{"compound": "β-molybdenum monoboride", "space_group": "Cmcm", "system": "(100) biaxial strain, ε = -0.5%", "method": "DFT (PBEsol)", "volume per atom [A^3/atom]": 10.1, "experimental value": "unstrained MoB (I41/amd): volume 10.23 Å³/atom (diffraction)"}
{"compound": "CoVAl", "space_group": "I4mm", "method": "RPA@PBEsol", "remark": "doubtful: it includes the strain energy of another functional's geometry", "ΔHf [eV/atom]": -0.25}
{"compound": "HfPtS3Te", "space_group": "P3m1", "system": "in the HfSnS3Te lattice", "method": "hybrid DFT (HSE06)", "calculated minimum vertical band gap [eV]": 1.720}
{"compound": "USn3", "space_group": "P4/mmm", "system": "+3% biaxial strain in the (110) plane", "method": "DFT (PBEsol)", "remark": "doubtful: the result may have an error that comes from the set-up or the analysis", "maximum local spin moment [Bohr magnetons]": 1.968}